In experiments on GaTe0.5Se0.5 (alloy, monoclinic, C2/m), the band gap is 1.8 eV (nanostructure, photoluminescence). We ran PBEsol+D3(BJ) on ordered GaTe0.5Se0.5 (P3m1) (P3m1 atomic arrangement with 0% mixed pairs) and found that its calculated band gap Eg is 0.30 eV.
Measurements on MgSiN2 (Pna21) find a band gap of 5.6 eV (X-ray emission and absorption). We ran PBE+D3(BJ) on magnesium silicon nitride (R3m) and found that its calculated band gap Eg is 1.61 eV.